Calculated properties

r2SCAN+rVV10 run on B2 MnPt (remark: not the ground state) finished: largest local spin magnetic moment μ_spin = 4.105 μB [lab value: MnPt (P4/mmm): ordered moment = 4.3 μB (for Mn, atomically ordered)]
ADP (force field) run on ZrNb3 (space group Cmmm), -1.2% biaxial strain in the (001) plane (remark: doubtful: it relaxed to a cell whose proportions differ from the given one's by over 8%) finished: volume = 18.7 A^3/atom
DFT (LDA) run on alpha-Sn (space group Fd-3m) finished: N(E) within ~0.2 eV of EF = 0.078 states/eV per atom
SCAN run on BeZn3S4 (space group P3m1) (remark: doubtful: it includes the strain energy of another functional's geometry) finished: formation enthalpy = -1.02 eV/atom
DFT-PBEsol run on CoTiF6 (space group Fm-3m) (remark: not the ground state) finished: N(E) within ~0.4 eV of EF = 0.482 states/eV per atom, spin polarisation near the Fermi level = -100 %, largest local spin magnetic moment μ_spin = 2.580 μB
DFT-PBEsol run on rock-salt CsI, +2% biaxial strain in the (111) plane finished: static dielectric constant = 5.7 [lab value: unstrained CsI (CsCl structure, Pm-3m): static permittivity = 6.46 (200 K)]
DFT (LDA) run on CuAu-ordered Ga0.5In0.5P (space group P-4m2) finished: calculated Eg = 0.93 eV [lab value: Ga0.5In0.5P (phase not stated): band gap = 1.83 eV (p-type)]
WC run on rock-salt GaTe, at 4 GPa finished: volume = 23.7 A^3/atom [lab value: GaTe (C2/m) at ambient pressure: volume = 29.94 Å³/atom (diffraction)]
optB88-vdW run on PbCd4Se5 (space group I4/mmm), at 3 GPa (remark: doubtful) finished: N(E) within ~0.2 eV of EF = 0.108 states/eV per atom
DFT-PBEsol run on Ba2YInSe5 (space group Cmc2_1) finished: hole effective mass (harmonic mean over directions) = 0.455 m_0
DFT-r2SCAN run on L12 AgAu3 (space group Pm-3m), +1% biaxial strain in the (001) plane finished: volume = 17.5 A^3/atom
BLYP run on PdTe2 (space group P-3m1) (remark: doubtful) finished: Fermi-surface average of vF = 5.349 10⁵ m/s